{"compound": "BaAs2O6", "space_group": "C2/c", "system": "uniaxial [001] strain of -1.5%", "method": "r²SCAN", "hole mass (harmonic mean over directions) [m_e]": 2.028, "energy relative to the unstrained cell [meV/atom]": 1.493, "uniaxial stress, positive in tension [GPa]": -2.059}
{"compound": "CsCl-type CaO", "method": "revTPSS", "hole mass (harmonic mean over directions) [m_e]": 0.718}
{"compound": "C6H8I2N2Ni", "space_group": "P2/c", "method": "SOGGA", "remark": "doubtful", "hole mass (harmonic mean over directions) [m_e]": 3.696}
{"compound": "Sc3IrO6", "space_group": "R-3", "system": "biaxial ε∥ = +0.5%, (0001) plane", "method": "r²SCAN", "hole mass (harmonic mean over directions) [m_e]": 2.364, "energy relative to the unstrained cell [meV/atom]": 0.315, "mean in-plane stress, positive in tension [GPa]": 1.056}
{"compound": "Sc2Al3BN6", "space_group": "R3", "system": "+2% biaxial strain in the (0001) plane", "method": "GGA-PBEsol", "remark": "doubtful", "hole mass (harmonic mean over directions) [m_e]": 1.194}
{"compound": "AgGaTe2", "space_group": "I-42d", "system": "+1.5% biaxial strain in the (001) plane", "method": "r²SCAN", "hole mass (harmonic mean over directions) [m_e]": 0.166, "energy relative to the unstrained cell [meV/atom]": 1.903, "mean in-plane stress, positive in tension [GPa]": 0.677}
{"compound": "ScBr2I", "space_group": "C2/m", "system": "biaxial ε∥ = -1.2%, (001) plane", "method": "r2SCAN+D3(BJ)", "hole mass (harmonic mean over directions) [m_e]": 0.744, "energy relative to the unstrained cell [meV/atom]": 1.642, "mean in-plane stress, positive in tension [GPa]": -0.611}
{"compound": "tetragonal CsPbBr3", "method": "optB86b-vdW", "hole mass (harmonic mean over directions) [m_e]": 0.234, "lab value": "CsPbBr3 (Pnma): hole mass = 0.24 m_e (single crystal, angle-resolved photoelectron spectroscopy)"}
{"compound": "ilmenite NiTiO3", "space_group": "R-3", "method": "GGA-PBEsol", "hole mass (harmonic mean over directions) [m_e]": 1.602, "largest spin moment on one atom [μB]": 1.485, "lab value": "ordered moment = 2.3 μB (for Ni, neutron diffraction)"}
{"compound": "In2O3", "space_group": "Cmc21", "system": "+3% (001) biaxial strain, out-of-plane dimension fixed", "method": "r2SCAN+rVV10", "remark": "doubtful", "hole mass (harmonic mean over directions) [m_e]": 2.393}
{"compound": "NaCdPS4", "space_group": "I-4", "method": "r²SCAN", "hole mass (harmonic mean over directions) [m_e]": 1.694}
{"compound": "Ge2TeS3", "space_group": "C2", "system": "uniaxial [010] strain of -1%", "method": "GGA-PBEsol", "remark": "doubtful", "hole mass (harmonic mean over directions) [m_e]": 0.842}
{"compound": "MgCu2TiO4", "space_group": "I-4", "method": "GGA-PBEsol", "remark": "doubtful: the gap is so narrow that the bands may be inverted", "hole mass (harmonic mean over directions) [m_e]": 3.238}
{"compound": "Pb2SnO4", "space_group": "I4/mmm", "system": "at 3 GPa", "method": "mBJ", "hole mass (harmonic mean over directions) [m_e]": 0.757, "median energy of the optical transitions [eV]": 6.607}
{"compound": "C8H6N2S6", "space_group": "P21/c", "method": "r2SCAN+D3(BJ)-ATM", "hole mass (harmonic mean over directions) [m_e]": 1.072}
{"compound": "K2HgSiSe4", "space_group": "I-42m", "method": "r²SCAN", "hole mass (harmonic mean over directions) [m_e]": 1.142, "shear modulus (Hill average) [GPa]": 12.36, "Young's modulus (Hill average) [GPa]": 31.79, "elastic constant C11 [GPa]": 40.59, "elastic constant C12 [GPa]": 14.51}
{"compound": "SrCd2F6", "space_group": "C2/m", "method": "GGA-PBEsol", "remark": "doubtful", "hole mass (harmonic mean over directions) [m_e]": 5.190}
{"compound": "V2O5", "space_group": "Pbam", "method": "GGA-PBEsol", "remark": "doubtful: it relaxed to a cell whose proportions differ from the given one's by over 8%", "hole mass (harmonic mean over directions) [m_e]": 2.707}
{"compound": "Na2AlH5", "space_group": "P4/mmm", "system": "biaxial ε∥ = +3.6%, (110) plane", "method": "r2SCAN+rVV10", "hole mass (harmonic mean over directions) [m_e]": 0.930, "median energy of the optical transitions [eV]": 7.435, "energy relative to the unstrained cell [meV/atom]": 5.801, "mean in-plane stress, positive in tension [GPa]": 2.026}
{"compound": "C26H16O2", "space_group": "P21/c", "method": "r2SCAN+D4", "hole mass (harmonic mean over directions) [m_e]": 1.971}
{"compound": "Cu2CaSiSSe3", "space_group": "Cm", "method": "r²SCAN", "hole mass (harmonic mean over directions) [m_e]": 0.697, "shear modulus (Hill average) [GPa]": 17.61, "Young's modulus (Hill average) [GPa]": 48.08, "Poisson's ratio (Hill average)": 0.365, "longitudinal speed of sound in a polycrystal [km/s]": 4.356}
{"compound": "RbTlZn2Sb2", "space_group": "P-3m1", "method": "GGA-PBEsol", "remark": "doubtful: the gap is so narrow that the bands may be inverted", "hole mass (harmonic mean over directions) [m_e]": 0.288}
{"compound": "Cs2AuH5", "space_group": "I4mm", "system": "-3% (001) biaxial strain, out-of-plane dimension fixed", "method": "MS2", "hole mass (harmonic mean over directions) [m_e]": 1.346, "energy relative to the unstrained cell [meV/atom]": 4.318, "mean in-plane stress, positive in tension [GPa]": -0.873}
{"compound": "thiourea (CH4N2S) phase VI", "system": "at a pressure of 4 GPa", "method": "rVV10", "hole mass (harmonic mean over directions) [m_e]": 1.601}